First-principles data

| formula | symmetry | system | theory | result | measured |
|---|---|---|---|---|---|
| As1 Ca4 Cl1 Se2 | I4/mmm | - | r²SCAN | formation enthalpy -2.13 eV/atom | - |
| cesium sodium iodide (CsNa2I3) | P-3m1 | - | PBEsol | formation enthalpy -1.48 eV/atom | - |
| potassium lithium selenide (KLiSe) | P4/nmm | - | PBEsol | average volume per atom 23.8 A^3/atom | volume 24.62 Å³/atom (diffraction) |
| Cd6 Se1 Te5 | Cm | - | r2SCAN0 | average volume per atom 33.7 A^3/atom | - |
| Sc2 Se2 Te1 | Immm | - | PBEsol | direction-averaged hole mass m_h (harmonic mean) 0.210 m₀; modulus of rigidity (Hill average) 29.84 GPa; VRH Young's modulus 73.30 GPa; polycrystalline Poisson's ratio ν (Hill average) 0.228; polycrystalline longitudinal sound velocity 4.192 km s⁻¹ | - |
| LaIn2 intermetallic | Fd-3m | - | HSE06 | formation enthalpy -0.62 eV/atom | - |
| beryllium indium aluminum selenide (BeInAlSe4) | I-4 | - | LDA | effective mass of electrons 0.17 m₀ | - |
| Ti2NbCu | Fm-3m | on the lattice of Ti2NbPd | OFR2 | electronic density of states near the Fermi level (within about 0.2 eV) 0.959 states/eV per atom; avg. Fermi velocity v_F 2.628 10⁵ m/s | - |
| Mg2AuAg intermetallic | I-4m2 | - | PBEsol | formation enthalpy -0.40 eV/atom | - |
| alpha-Ga2O3 | - | - | TASK | calculated electronic band gap 4.55 eV | band gap 5.1 eV (α, corundum) |
| NbAgCo4 intermetallic | F-43m | lattice parameters set to NbAgCu4 values | HSE06 | calculated electronic band gap 0.00 eV | - |
| calcium selenide (CaSe2) | I4/mcm | - | TASK | calculated electronic band gap 1.22 eV | - |